| Compound | Space group | Case | measured | Theory | Volume [Å3/atom] |
|---|---|---|---|---|---|
| Ga4N3As | No. 25 | - | - | PET-OMat-S (machine-learned potential) | 14.1 |
| Zr3CN2 | C2/m | +1% uniaxial strain along [100] | - | SevenNet-l3i5 (machine-learned potential) | 12.7 |
| TiNbN2 | No. 166 | - | - | PBE | 10.2 |
| TlSe-type thallium indium disulfide | No. 140 | - | TlInS2 (P63/mmc): volume 23.43 Å³/atom (diffraction) | MACE-MPA-0 (machine-learned potential) | 27.3 |
| B2 ruthenium aluminide | No. 221 | +1% uniaxial strain along [111] | unstrained RuAl (Pm-3m): volume 13.39 Å³/atom (diffraction) | PBE | 13.6 |
| Y2Sc2InN5 | No. 160 | -0.75% uniaxial strain along [0001] | - | PBEsol | 12.6 |
| Cd2SSe | No. 8 | Cm order with 50% unlike pairs | - | PET-OMAD-S (machine-learned potential) | 26.4 |
| Pb2SSe | No. 166 | - | - | PW91 | 28.4 |